Compound & Space group & Case & experiment & Method & Remark & Volume [Å³/atom] \\
\hline
rock-salt KF & - & ε_biax = +1.6% in the (001) plane & unstrained KF (Fm-3m): volume = 19.11 Å³/atom (diffraction) & PBEsol+D3(BJ) & - & 18.3 \\
WMo2ReS8 & No. 8 & -1.5% strain applied along the [010] axis & - & PBE+D3(BJ) & - & 17.1 \\
MnB2 & P6/mmm & - & volume = 7.93 Å³/atom (diffraction) & GGA-PBE & not the ground state & 7.5 \\
Fe3WO6 & P-1 & - & - & PBE+U & - & 12.0 \\
Ru2CoNiSi8 & No. 8 & +1% strain applied along the [010] axis & - & GGA-PBEsol & - & 13.6 \\
NaYbS2 & No. 166 & -1% strain applied along the [0001] axis & unstrained NaYbS2 (R-3m): volume = 22.07 Å³/atom (diffraction) & SevenNet-0+D3(BJ) (machine-learned potential) & doubtful: it relaxed to a cell whose proportions differ from the given one's by over 8% & 21.9 \\
cubic SnTiO3 & - & - & - & GGA-PBEsol & - & 11.9 \\
Sc2Os2O7 & No. 227 & - & - & GGA-PBEsol & doubtful & 10.8 \\